TaIr (#63); r²SCAN; V/N 16.4 A^3/atom [experimental value: TaIr (Pmma): volume = 15.47 Å³/atom (diffraction)]
WIr2Si2 (#164); r2SCAN+rVV10; ΔE_f -0.22 eV atom⁻¹
Lu2O2Te (#164), (10-10) in-plane biaxial strain of +1%, no out-of-plane cell relaxation; DD-RSH-CAM+SOC; computed energy gap 0.94 eV
Ba2AgCu (#160); MACE-MPA-0 (machine-learned potential); V/N 40.6 A^3/atom
Ti3ReNi2 (#123); r2SCAN+rVV10; V/N 13.8 A^3/atom
Hf2C (P-3m1); PBEsol; DOS near E_F (about ±0.2 eV) 0.654 states/eV per atom; mean magnitude of the group velocity on the Fermi surface 3.361 10⁵ m/s
AgMgAlTe3 (Cm); r²SCAN; m_e* 0.19 m_0
L12-ordered Au3Cu, uniaxial strain ∥ [111]: -4.5%; r²SCAN; lowest zone-centre optic mode frequency (negative when imaginary) 69.38 cm-1
TiMo3 (#71); LAK; computed energy gap 0.00 eV
CaCO3 (#155); HSE06; computed lowest direct band-gap energy E_dir 7.359 eV
V5Mo2 (#139), at 10 GPa; TPSS; DOS near E_F (about ±0.2 eV) 1.142 states/eV per atom
V4Rh (I4/m); HSE06; DOS near E_F (about ±0.2 eV) 0.480 states/eV per atom